Calculated properties

Within DFT (r2SCAN), Ge$_2$Ni (Pnnm, No. 58) (on the lattice of PtGe2) is found to have an electron-phonon coupling constant λ of 0.848 and an electrons' mean free path at 300 K of 3.690 nm.

AuLa (Cmcm, No. 63) was studied in DFT (r2SCAN), where its electron-phonon coupling constant λ equals 0.356 and its electrons' mean free path at 300 K equals 7.451 nm.

Ag$_3$AlLa$_2$ (Cm, No. 8) was studied in DFT (r2SCAN), where its electron-phonon coupling constant λ equals 0.501 and its electrons' mean free path at 300 K equals 3.720 nm.

Within DFT (PBEsol), NiSiTa (F$\bar{4}$3m, No. 216) (remark: doubtful: two programs disagree under PBEsol) is found to have an electron-phonon coupling constant λ of 1.017.

Within DFT (PBEsol), BaPtP2 (P2/m) (remark: doubtful) is found to have an electron-phonon coupling constant λ of 0.162 and an electrons' mean free path at 300 K of 17.80 nm.

delafossite CoO$_2$Pd (+1.2% shear strain between [11-20] and [0001]) was studied in DFT (PBEsol), where its electron-phonon coupling constant λ equals 0.053 and its electrons' mean free path at 300 K equals 48.03 nm.

Ga$_2$TiZr$_3$ (Fmm2, No. 42) (on the lattice of HfZr3Ga2) was studied in DFT (r2SCAN), where its electron-phonon coupling constant λ equals 0.597 and its electrons' mean free path at 300 K equals 2.557 nm.

Ir$_2$Ru (Cmcm, No. 63) was studied in DFT (r2SCAN), where its electron-phonon coupling constant λ equals 0.587 and its electrons' mean free path at 300 K equals 4.996 nm.

Within DFT (r2SCAN), Cr3Si-type Mo$_3$Sn is found to have an electron-phonon coupling constant λ of 0.470 and an electrons' mean free path at 300 K of 5.689 nm.

Within DFT (PBEsol), C$_3$HfNbTa (P3m1, No. 156) (+1.2% biaxial strain in the (11-20) plane) is found to have an electron-phonon coupling constant λ of 0.602 and an electrons' mean free path at 300 K of 5.450 nm.

Within DFT (PBEsol), PdTe2 (Pnnm) is found to have an electron-phonon coupling constant λ of 0.742 and an electrons' mean free path at 300 K of 3.873 nm. In the lab, PdTe2 (P-3m1) shows an electron–phonon coupling constant of 0.572 (by McMillan's formula, McMillan equation).

V3NbN4 (Pmm2) was studied in DFT (PBEsol) (remark: doubtful), where its electron-phonon coupling constant λ equals 0.089 and its electrons' mean free path at 300 K equals 25.55 nm.

Within DFT (r2SCAN), Lu$_2$P$_4$ScZr (P2/m, No. 10) is found to have an electron-phonon coupling constant λ of 0.217 and an electrons' mean free path at 300 K of 14.34 nm.

Within DFT (r2SCAN), Mg$_2$ScZn (F$\bar{4}$3m, No. 216) is found to have an electron-phonon coupling constant λ of 0.265 and an electrons' mean free path at 300 K of 10.47 nm.

Nb$_6$PtTi (Pm$\bar{3}$, No. 200) was studied in DFT (r2SCAN), where its electron-phonon coupling constant λ equals 1.074 and its electrons' mean free path at 300 K equals 1.513 nm.

Within DFT (PBEsol), Al$_5$Ta (Cm, No. 8) is found to have an electron-phonon coupling constant λ of 0.388 and an electrons' mean free path at 300 K of 9.746 nm.